formula; space group; case; theory; remark; calculated smallest direct gap [eV]; measured
Cd2ZnSe3; I-4m2; at 6 GPa; DFT (LDA); -; 0.680; Cd2ZnSe3 (alloy, P63mc) at ambient pressure: band gap = 1.99 eV (295 K, photoluminescence)
Ga₄P₃Sb; P4̄3m; -; PBEsol+D3(BJ); -; 0.387; -
Al₂GaN₃; Immm; (010) biaxial strain, ε = -0.75%; hybrid DFT (HSE06); -; 4.454; Al2GaN3 (alloy, P63mc): band gap = 4.87 eV (film, optical transmittance and reflectance)
In₂Bi₂S₅O; P1; -; DD-PBE0; -; 2.314; -
Cd₂MgSeTe₂; P3m1; -; DFT-PBEsol; -; 0.827; -
Pb₃Ca₂O₈; C2/m; at 15 gigapascals; r2SCAN+rVV10; -; 2.211; -
scheelite-type scandium orthovanadate; -; (110) biaxial strain, ε = -1%; hybrid DFT (HSE06); -; 3.848; unstrained ScVO4 (I41/amd): optical gap = 3.49 eV (77 K, lowest band of the luminescence excitation spectrum)
Cd₅MgSe₆; P3m1; -; DD-r2SCANH; -; 2.230; -
PbCdSn₄S₂Te₄; Cm; -; r2SCAN0; -; 1.280; -
palmierite-type Ba₃P₂O₈; -; +2.25% shear deformation between [11̄00] and [112̄0]; DFT-PBEsol; -; 5.358; -
In2Ga5AlAs8; P3m1; on the lattice of In2Ga5AlP8; revTPSS; -; 0.353; -
TiHfMg₂O₆; R3; [0001] axis strained uniaxially by -1.5%; hybrid DFT (HSE06); -; 5.522; -
Pb₂SeTe; R3̄m; (0001) biaxial strain, ε = -3%; optB88-vdW; -; 0.558; unstrained PbSe0.5Te0.5 (alloy, Fm-3m): band gap = 0.3 eV (300 K, optical gap)
ZnS (zinc(II) sulfide); R3m; -; DFT-PBEsol; -; 2.119; ZnS (zincblende, F-43m): band gap = 3.8 eV (direct)
BiSbTe₅; Cm; -; evGW0@r2SCAN; -; 0.762; -
Ge₃SnTe₄; R3̄m; -; hybrid DFT (HSE06); -; 0.365; -
LaGeTaO₆; P3̄1c; -; GW (G₀W₀@r2SCAN); -; 5.709; -
Li₄NI; R3̄m; in the Li₄NBr lattice; DFT (r2SCAN); -; 2.504; -
ZnMg₂N₂; I4/mmm; (100) biaxial strain, ε = -2.4%; DFT-PBEsol; doubtful: the gap is so narrow that the bands may be crossed or inverted; 0.240; -
InBNP; P3m1; at 2.5 gigapascals; hybrid DFT (HSE06); -; 0.768; -
TiSi₃C₄; Pmm2; -; DD-r2SCANH; -; 2.406; -
TiHf₂Se₆; C2/m; -; HSE12; -; 0.988; -
In3AlAsP3; Pmm2; -; DFT-PBEsol; -; 0.858; -
orthorhombic bismuth metasilicate; Cmc2₁; [100] axis strained uniaxially by -1%; DD-r2SCANH; -; 4.748; -
LaOF; F-43m; -; hybrid DFT (HSE06); -; 6.666; -
PbSnCl₂I₂; P1̄; -; hybrid DFT (HSE06); -; 3.043; -
HgPbS₂; Pmn2₁; at 1 gigapascals; LC-ωPBE; -; 5.540; -
In₃Ru; P4₂/mnm; [110] axis strained uniaxially by +2.4%; rMS-RPBEl; -; 0.580; -
Be4Se3O; P-43m; -; hybrid DFT (HSE06); -; 2.619; -
Ag₂LuYSr₂Se₆; Cm; -; HISS+SOC; -; 1.873; -
AlYF₆; Fm3̄m; (001) biaxial strain, ε = +1.5%; DFT-PBEsol; -; 7.271; -
YPSe₄; P1̄; -; HSE06+D3; -; 2.281; -